InAlPSb in P3m1, +1.5% biaxial strain in the (11-20) plane by PET-OMAD-S (machine-learned potential) (remark: without LO-TO splitting) => highest zone-center phonon 386 cm⁻¹
scandium indium nitride (Sc<sub>2</sub>InN<sub>3</sub>) in No. 164, +3% biaxial strain parallel to (0001) by DFT (PBE) => volume 12.5 Å³ per atom
intermetallic HfTaV<sub>4</sub> in No. 166, -1.5% biaxial strain parallel to (11-20) by DFT (PBE) => volume 15.7 Å³ per atom
h-boron nitride in No. 194 by rev-vdW-DF2 => lattice constant a 2.512 Å, lattice constant c 6.584 Å, density 2.291 g/cm³, mean distance to the nearest neighbour 1.450 Å, shortest distance from B to another atom 1.450 Å; vs experiment: a = 2.504, c = 6.666 Å (hexagonal (h-BN)), density 2.25 g/cm³ (graphite-like, crystal specific gravity)
fcc titanium by DFT (LDA) => volume 16.1 Å³ per atom; vs experiment: Ti (P63/mmc): volume 17.66 Å³/atom (diffraction)
MgZn2O3 in R3, at 15 GPa by DFT (PBEsol) => lattice constant a 5.492 Å, lattice constant c 14.93 Å, density 5.190 g/cm³, mean distance to the nearest neighbour 1.911 Å, shortest distance from Mg to its first shell of neighbours 1.902 Å, longest distance from Mg to its first shell of neighbours 1.925 Å
BiNbO4 in Pnna by DFT (PBE) => calculated band gap 2.90 eV; vs experiment: band gap 3.08 eV (powder, diffuse reflectance)
rubidium tantalum oxide (Rb<sub>3</sub>TaO<sub>8</sub>) in No. 121, same cell size and shape as K<sub>3</sub>TaO<sub>8</sub> by HSE06@PBE => calculated smallest direct gap 5.959 eV
Ge<sub>4</sub>SSe<sub>3</sub> in No. 6 by rev-vdW-DF2 => lattice constant a 4.371 Å, lattice constant b 3.840 Å, lattice constant c 10.88 Å, density 5.087 g/cm³, mean distance to the nearest neighbour 2.543 Å, β of the conventional cell 90.33 °
nickel monoaluminide (NiAl) in No. 187 by DFT (PBEsol) => resistivity times mean free path, ρλ (in the basal plane) 13.94 10⁻¹⁶ Ω m², resistivity times mean free path, ρλ (along c) 6.348 10⁻¹⁶ Ω m²
gallium aluminum antimonide (Ga<sub>2</sub>AlSb<sub>3</sub>) in No. 156 by DFT (PBEsol) => volume 28.8 Å³ per atom
gallium aluminum antimonide (GaAlSb<sub>2</sub>) in No. 160, +1% biaxial strain parallel to (0001) by DFT (LDA) (remark: without LO-TO splitting) => highest zone-center phonon 322 cm⁻¹